Calculated properties

formula	symmetry	case	theory	atomic volume [A^3/atom]	expt.
Ba<sub>3</sub>SiO	Pm-3m	-	DFT-PBE	31.9	-
BiLa<sub>4</sub>Sb	Cmmm	-	SevenNet-l3i5 (machine-learned potential)	33.8	-
CaCdMg<sub>2</sub>Se<sub>4</sub>	Cm	-	DFT (r2SCAN)	29.0	-
TaNb4VN6	P-6	+1% uniaxial strain along [1-100]	DFT (r2SCAN)	11.1	-
NbInSr<sub>2</sub>N<sub>4</sub>	C2/m	-	DFT-PBE	14.5	-
perovskite KNiF3	Pm-3m	-	RPBE	14.1	-
InBPAs	R3m	-	PET-OMat-S (machine-learned potential)	19.9	-
SnGeSi<sub>2</sub>O<sub>8</sub>	Cmmm	-0.8% biaxial strain in the (001) plane	DFT-PBE	9.5	-
FeCo	R-3m	-	DFT-PBEsol	10.9	FeCo (Pm-3m): volume = 11.66 Å³/atom (diffraction)
Ta<sub>2</sub>Se<sub>5</sub>	Pmm2	-	DFT-PBE	26.6	-
O3-ScNaO<sub>2</sub>	-	+1.5% biaxial strain in the (0001) plane	rSCAN	11.9	unstrained ScNaO2 (R-3m): volume = 11.77 Å³/atom (diffraction)
AlScO<sub>3</sub>	R32	-	MACE-MPA-0+D3(BJ) (machine-learned potential)	10.1	AlScO3 (Pnma): volume = 9.30 Å³/atom (293 K, diffraction)